First-principles data

According to r²SCAN, TiAl₂ZnN₄ [Pc] has a maximum electromechanical coupling coefficient k_t² of 4.1 %, a highest longitudinal piezoelectric charge constant of 6.0 pC/N, a highest longitudinal piezoelectric stress constant of 1.19 C/m2, a highest e31,f of a substrate-clamped film of 0.87 C/m2, a g_33,max of 50.0 mV m/N and a maximum piezoelectric energy-harvesting FOM (e31,f)²/(ε_0ε_r) of 6.6 GPa.
According to r2SCAN+rVV10, PbSeO₃ [P2₁/m] has an average volume per atom of 15.5 Å³/atom. Measurements on it find a volume of 16.00 Å³/atom (diffraction).
According to r2SCAN+rVV10, HfSr₂Te₄(001) [Pbam] has an E_surf of 0.52 J m⁻².
According to r²SCAN, MgRu [P4/mmm] (no spin) has an average volume per atom of 15.2 Å³/atom.
According to PBEsol, the (110) surface of TiMoRu2 [Fm-3m] has a workfunction of 4.59 eV.
At the r²SCAN level, PtNi₂Fe(010) [Cmcm] shows an E_surf of 2.21 J m⁻².
At the r2SCAN+rVV10 level, MgAs2 [P41212] shows a net magnetization of 0.00 μB per atom.
At the r2SCAN+rVV10 level, BaCsP [Pbcn] shows an average volume per atom of 38.0 Å³/atom.